Calculated properties

SCAN run on orthorhombic Ca3PbSe4 in #47 finished: formation energy = -1.8 eV per atom
SevenNet-l3i5 (machine-learned potential) run on tetragonal RuVO4 in #113 (remark: doubtful: it relaxed to a cell whose proportions differ from the given one's by over 8%) finished: second-order elastic constant C44 = 58.87 GPa, Poisson's ratio (Hill) = 0.352, polycrystalline longitudinal sound velocity = 7.301 km/s, polycrystalline shear wave velocity = 3.489 km/s, Debye temperature from elastic wave velocities = 531.3 K
DFT (LDA) run on rhombohedral GaInO3 in #155 (remark: doubtful: it includes the strain energy of another functional's geometry) finished: formation energy = -2.0 eV per atom
DFT-PBEsol run on rhombohedral ordered Mg0.5Zn0.5O in #166, -4.5% biaxial strain in the (0001) plane, other dimensions held (remark: without LO-TO splitting) finished: ω_max(Γ) = 602 1/cm
rev-vdW-DF2 run on rhombohedral graphite (C) in R-3m, started as R-3m (form 2) finished: second-order elastic constant C44 = 5.12 GPa, energy per atom referenced to form 1 in space group R-3m = -5.50 meV/atom, Poisson's ratio (Hill) = 0.206 [observed: C (diamond, Fd-3m): Poisson's ratio = 0.07 (indenter)]
DFT-PBEsol run on NiFe in R-3m (remark: doubtful: it includes the strain energy of another functional's geometry) finished: ΔE (vs. C2/m phase) = 29.80 meV/atom
DFT-PBEsol run on wurtzite GaN, -2% uniaxial strain along [0001] (remark: without LO-TO splitting) finished: ω_max(Γ) = 695 1/cm [observed: unstrained GaN (P63mc): highest zone-centre phonon = 692 cm⁻¹ (300 K, inelastic x-ray scattering)]
RPBE run on HfAs in Fm-3m finished: density of states N(E) averaged over approximately EF ± 0.2 eV = 0.484 states/eV per atom, Fermi velocity averaged over the Fermi surface = 8.012 10⁵ m/s, VRH shear modulus G = 55.37 GPa, VRH-averaged elastic modulus E = 144.1 GPa, second-order elastic constant C11 = 291.1 GPa, second-order elastic constant C12 = 35.29 GPa
DFT-HSE06 run on Ga3P2As in P3m1 finished: calculated lowest direct band-gap energy E_dir = 2.034 eV
DFT (LDA) run on Cd3S2Te in P3m1 finished: formation energy = -0.5 eV per atom
DFT-PBEsol run on orthorhombic AlBP2 in #31 finished: V/N = 16 A^3/atom
DFT-PBE run on trigonal Al3PAsSb in #156 finished: formation energy = -0.4 eV per atom
PBE+D3(BJ) run on rhombohedral LiHP2O6 in #155 finished: V/N = 7 A^3/atom
DFT-PBE run on rhombohedral Ga5AlP2As4 in #146, at 2 GPa finished: V/N = 22 A^3/atom
DFT-r2SCAN run on Cr4S3OBr4, two-dimensional (2D) nanosheet finished: calculated E_gap = 1.0 eV
DFT-r2SCAN run on rhombohedral HfNi3 in #166 finished: formation energy = -0.5 eV per atom [observed: HfNi3 (P63/mmc): formation enthalpy = -200 kJ/mol]